DFT results

Calculations on ZrP2O6F2 (P-3m1) with HSE06+D3(BJ) yield a volume of 13.4 Å³ per atom. With PBEsol, we obtain for rhombohedral Ti-Mo-Cu compound Ti3MoCu3 (R3m, No. 160) (4.5 GPa) a volume of 13.8 Å³ per atom. With vdW-DF-cx, we obtain for cubic perovskite BaNbO3 (Pm-3m, No. 221) (3 GPa) a volume of 13.5 Å³ per atom. In the lab, BaNbO3 (Pm-3m) at ambient pressure shows a volume of 13.18 Å³/atom (diffraction). With PET-OMat-S (machine-learned potential), we obtain for trigonal Nb-W-Mo compound Nb4W2Mo3 (P-3m1, No. 164) a volume of 16.9 Å³ per atom.